Simulation summary

Cd2ZnS3 (P3m1, trigonal) by Stillinger-Weber (force field) (remark: without LO-TO splitting) => top optical phonon 443 cm-1
L12 Fe3Ga (Pm-3m, cubic), shear strain of +4.5% between the [001] and [110] directions by DFT (PBEsol) (remark: without LO-TO splitting) => top optical phonon 309 cm-1
CZTS (Cu2ZnSnS4) (I-42m, tetragonal), +0.75% axial strain in the [100] direction by N12 (remark: without LO-TO splitting) => top optical phonon 349 cm-1; vs experimental value: unstrained Cu2ZnSnS4 (I-4): highest zone-centre phonon = 352 cm⁻¹ (single crystal, polarised Raman scattering)
Ag2ZnPbTe4 (I-4, tetragonal) by r2SCAN meta-GGA (remark: without LO-TO splitting) => top optical phonon 169 cm-1
SrZrPt2 (P4/mmm, tetragonal) by HSE06 hybrid DFT (remark: without LO-TO splitting) => top optical phonon 191 cm-1
lanthanum copper oxysulfide (LaCuOS) (P4/nmm, tetragonal) by MACE-MPA-0 (machine-learned potential) (remark: without LO-TO splitting) => top optical phonon 446 cm-1
Be2Mg2Se3Te (R3m), +2% uniaxial strain along [1-100] by r2SCAN meta-GGA (remark: without LO-TO splitting) => top optical phonon 549 cm-1
HgMg5S3Se3 (P3m1, trigonal) by r2SCAN meta-GGA (remark: without LO-TO splitting) => top optical phonon 387 cm-1
barium indate (Ba2In2O5) (Ima2, orthorhombic), +1% equibiaxial strain in (001) by r2SCAN meta-GGA (remark: without LO-TO splitting) => top optical phonon 635 cm-1
NbNi4Ga (C2/m, monoclinic), -1% equibiaxial strain in (010) by r2SCAN meta-GGA (remark: without LO-TO splitting) => top optical phonon 313 cm-1
BaAu2 (P6/mmm, hexagonal) by HSE06 hybrid DFT (remark: without LO-TO splitting) => top optical phonon 101 cm-1
Rh4NiIrAl6 (I4/mmm) by r2SCAN meta-GGA (remark: without LO-TO splitting) => top optical phonon 387 cm-1
TiCuGa2 (P4/mmm, tetragonal) by HSE06 hybrid DFT (remark: without LO-TO splitting) => top optical phonon 296 cm-1
Zr6CN5 (P-31m) by PET-MAD-S 1.6 (machine-learned potential) (remark: without LO-TO splitting) => top optical phonon 652 cm-1
Sr2IrH5 (I4mm), +1.2% uniaxial strain along [001] by r2SCAN meta-GGA (remark: without LO-TO splitting) => top optical phonon 1990 cm-1
calcium nitride chloride (Ca2NCl) (R-3m, rhombohedral) by DFT (PBEsol) (remark: without LO-TO splitting) => top optical phonon 431 cm-1